{"formula": "boron arsenide", "sg": "P6_3/mmc", "case": "biaxially strained by -1% in the (0001) plane", "xc": "rev-vdW-DF2", "ΔE vs. the undeformed cell [meV/atom]": 5.178, "average in-plane stress (tensile positive) [GPa]": -4.626}
{"formula": "Au2NiSn", "sg": "Fm-3m", "xc": "TPSS", "calculated band-gap energy [eV]": 0.00}
{"formula": "SrH2", "sg": "Fm-3m", "xc": "PBEsol", "cell volume per atom [Å^3/atom]": 16.2, "experimental value": "SrH2 (Pnma): volume 14.93 Å³/atom (293 K, diffraction)"}
{"formula": "ReSSe3W", "case": "freestanding sheet, biaxial strain ε∥ = +3%", "xc": "PBE", "density of states N(E) averaged over approximately EF ± 0.2 eV [states/eV per atom]": 0.525}
{"formula": "layered hexagonal aluminum nitride", "sg": "P6_3/mmc", "case": "initial space group P63/mmc", "xc": "GW (G0W0@PBE)", "calculated smallest direct gap [eV]": 4.771, "experimental value": "AlN (F-43m): smallest direct gap 5.93 eV (film, spectroscopic ellipsometry)"}
{"formula": "PbSeSnTe", "sg": "P4/mmm", "case": "+3% strain along the [001] axis, no transverse cell relaxation", "xc": "PET-OMAD-S (machine-learned potential)", "ΔE vs. the undeformed cell [meV/atom]": 8.951, "σ (uniaxial, tension positive) [GPa]": 3.013}
{"formula": "AlAs6GaY4", "sg": "P3m1", "xc": "PBEsol", "directional harmonic mean hole mass ⟨1/mh*⟩⁻¹ [m0]": 0.206}
{"formula": "Hg2SSe", "sg": "Cm", "xc": "LDA", "remark": "doubtful: it includes the strain energy of another functional's geometry", "ΔHf [eV/atom]": -0.18}
{"formula": "AgAlCoCu", "sg": "I-4m2", "case": "biaxially strained by +1% in the (001) plane", "xc": "EAM (force field)", "cell volume per atom [Å^3/atom]": 14.5}
{"formula": "Sc2GaN3", "sg": "P-3m1", "xc": "PBE", "C33 [GPa]": 408.2, "C44 [GPa]": 85.87}
{"formula": "iron(II) bromide", "case": "freestanding sheet, biaxial strain ε∥ = +2%", "xc": "PBE", "calculated band-gap energy [eV]": 0.00}
{"formula": "LaAlSi", "sg": "I41md", "case": "-1% biaxial strain in the (001) plane", "xc": "PET-OMat-S (machine-learned potential)", "lowest zone-center optical phonon frequency (negative if imaginary) [1/cm]": 106.4}
{"formula": "Co3IrSi4", "sg": "R3", "xc": "PBE", "cell volume per atom [Å^3/atom]": 11.6}
{"formula": "CoCrF5", "sg": "Cmcm", "xc": "r2SCAN", "calculated Eg sampled on the k-grid (possibly larger than the full-zone gap, set to 0 when less than 0.1 eV) [eV]": 1.56}
{"formula": "Ba3ZrSn2O9", "sg": "Cmmm", "xc": "PBE", "mass per unit volume [g/cm3]": 6.593, "mean nearest-neighbor separation [Å]": 2.266, "lattice parameter a [Å]": 5.934, "lattice parameter b [Å]": 17.80, "length of lattice vector c [Å]": 4.219, "average distance from the Sn site to its 6 nearest neighbors [Å]": 2.099}
{"formula": "Ba2ZnS3", "sg": "Pnma", "case": "-0.5% biaxial strain in the (001) plane", "xc": "PET-OMat-S (machine-learned potential)", "ΔE vs. the undeformed cell [meV/atom]": 0.331, "average in-plane stress (tensile positive) [GPa]": -0.389}
{"formula": "O2SnZn", "sg": "P4mm", "xc": "HSE06@PBE", "calculated smallest direct gap [eV]": 2.451}
{"formula": "CoNi3Si4", "sg": "Pm", "xc": "PBEsol", "d_min(Co–first shell) [Å]": 2.243, "distance from cobalt to the furthest atom in its first coordination sphere [Å]": 2.338}
{"formula": "CdI2-type hafnium disulfide", "case": "biaxially strained by +3% in the (0001) plane", "xc": "PBE+D3(BJ)", "strain perpendicular to the (0001) plane [%]": -1.252}
{"formula": "trirutile cobalt antimonate", "xc": "LDA", "density of states N(E) averaged over approximately EF ± 0.4 eV [states/eV per atom]": 0.389, "spin polarization P close to the Fermi level [%]": -79.20, "largest on-site spin moment [μ_B]": 2.544, "experimental value": "ordered moment 3.3 μB (for Co, give or take 0.2, extrapolated to 0 K, by neutron diffraction)"}
{"formula": "SrZr3O6", "sg": "R32", "xc": "PBEsol", "ΔHf [eV/atom]": -3.05}
{"formula": "MoS2Se2W", "sg": "P-6m2", "case": "biaxially strained by +0.75% in the (0001) plane", "xc": "PET-MAD-S 1.6+D3(BJ) (machine-learned potential)", "ΔE vs. the undeformed cell [meV/atom]": 1.965, "average in-plane stress (tensile positive) [GPa]": 2.072}
{"formula": "WTeO6", "sg": "Pmm2", "xc": "r2SCAN", "remark": "doubtful", "density of states N(E) averaged over approximately EF ± 0.2 eV [states/eV per atom]": 0.033}
{"formula": "C3NbTa2", "sg": "P-3m1", "xc": "MACE-MPA-0 (machine-learned potential)", "modulus of rigidity (Hill average) [GPa]": 204.0, "VRH Young's modulus [GPa]": 516.3, "C11 [GPa]": 625.5, "C12 [GPa]": 218.5, "C13 [GPa]": 253.6, "C33 [GPa]": 597.9}